In2S (R-3m) by PET-MAD-S 1.6 (machine-learned potential) → cell volume per atom 25.9 A^3/atom
PtGeO (Pca21) by MACE-MPA-0 (machine-learned potential) → cell volume per atom 14.6 A^3/atom
Mg2TaPd3 (P4/mmm) by PET-MAD-S 1.6 (machine-learned potential) → cell volume per atom 15.8 A^3/atom
monoclinic Hf$_2$ZrTiC$_2$Si$_2$ (Pm), superlattice with a 1 + 1 repeat by SevenNet-l3i5 (machine-learned potential) → cell volume per atom 14.6 A^3/atom
tetragonal NiPdSi (P4/nmm) by PET-OMat-S (machine-learned potential) → cell volume per atom 12.8 A^3/atom
tetragonal In$_2$AlPBi$_2$ (I$\bar{4}$m2) by DFT (r2SCAN) → cell volume per atom 31.7 A^3/atom
rhombohedral V$_3$Mo$_3$Sn$_2$ (R32), superlattice with a 1 + 1 repeat by DFT-PBEsol → cell volume per atom 15.4 A^3/atom
orthorhombic Ti$_2$TaWMo$_2$Co$_2$ (Pmm2), superlattice with a 1 + 1 repeat by DFT (r2SCAN) (remark: doubtful) → cell volume per atom 15.0 A^3/atom
trigonal ordered RhAl$_{0.5}$Ga$_{0.5}$ (P$\bar{3}$m1), superlattice with a 3 + 3 repeat by DFT-PBEsol → cell volume per atom 13.3 A^3/atom
galena (lead sulphide) by DFT (r2SCAN) → cell volume per atom 26.7 A^3/atom; vs observed: volume 26.06 Å³/atom (250 K, diffraction)
orthorhombic Pd$_5$Pt$_5$Ru$_2$ (Pmma), superlattice with a 2 + 2 repeat by GAM → cell volume per atom 15.5 A^3/atom
monoclinic Ag$_2$Sb$_2$TeSe (P2$_1$/c), superlattice with a 2 + 2 repeat by PET-OMat-S (machine-learned potential) → cell volume per atom 32.0 A^3/atom
Zn2CuPtLa (P4/nmm) by DFT-PBEsol → cell volume per atom 18.3 A^3/atom
Sr2LiCuP2 (Pmm2), 2 + 2 superlattice by optB86b-vdW → cell volume per atom 21.4 A^3/atom
monoclinic CsRbH$_2$Te$_2$ (P2$_1$/m), superlattice with a 2 + 2 repeat by SevenNet-0 (machine-learned potential) → cell volume per atom 36.8 A^3/atom
HfNbCr4 (F-43m) by DFT (r2SCAN) → cell volume per atom 14.2 A^3/atom
tetragonal Mn$_2$Co$_4$SiGe (P4/nmm), superlattice with a 2 + 2 repeat by DFT (LDA) → cell volume per atom 10.7 A^3/atom
tetragonal MnNiSeS (P$\bar{4}$m2), superlattice with a 4 + 4 repeat by r2SCAN+rVV10 → cell volume per atom 17.1 A^3/atom
monoclinic Ca$_2$HfTiSb$_4$ (P2$_1$/m), superlattice with a 2 + 2 repeat by DFT-PBEsol → cell volume per atom 26.1 A^3/atom
Hf4Zr3Ti3Rh2 (R-3m), 2 + 2 superlattice by DFT-PBEsol → cell volume per atom 18.9 A^3/atom
Pt2Mo-type MoNi$_2$ by optB86b-vdW → cell volume per atom 12.1 A^3/atom
tetragonal ordered NbAl$_{0.5}$Ga$_{0.5}$ (I$\bar{4}$m2), superlattice with a 1 + 1 repeat by DFT (r2SCAN) → cell volume per atom 16.7 A^3/atom
ScPtPdZn (I-4m2) by BEEF-vdW → cell volume per atom 16.3 A^3/atom
Ge3SSeTe (Imm2) by PET-OMat-S (machine-learned potential) → cell volume per atom 24.5 A^3/atom
orthorhombic ScCoC$_2$ (Amm2) by DFT-PBEsol → cell volume per atom 10.2 A^3/atom
monoclinic MnPtSe$_4$ (C2/m) by DFT (LDA) → cell volume per atom 18.8 A^3/atom
trigonal Ag$_4$Au$_2$InSn (P3m1), superlattice with a 1 + 1 repeat by DFT-PBEsol → cell volume per atom 18.5 A^3/atom
monoclinic ordered TaAs$_{0.5}$P$_{0.5}$ (Cm) by AM05 → cell volume per atom 16.2 A^3/atom
hexagonal Zr$_2$PdAuGa$_2$ (P$\bar{6}$m2), superlattice with a 1 + 1 repeat by DFT-PBEsol → cell volume per atom 17.2 A^3/atom
trigonal InSnCu$_2$ (P$\bar{3}$m1), superlattice with a 4 + 4 repeat by DFT (r2SCAN) → cell volume per atom 18.5 A^3/atom
La4Pd4CuAg (Pmmm), 1 + 1 superlattice by DFT-PBEsol → cell volume per atom 23.0 A^3/atom
SrMgNiPdSi2 (P2/c), 2 + 2 superlattice by SevenNet-0 (machine-learned potential) → cell volume per atom 18.7 A^3/atom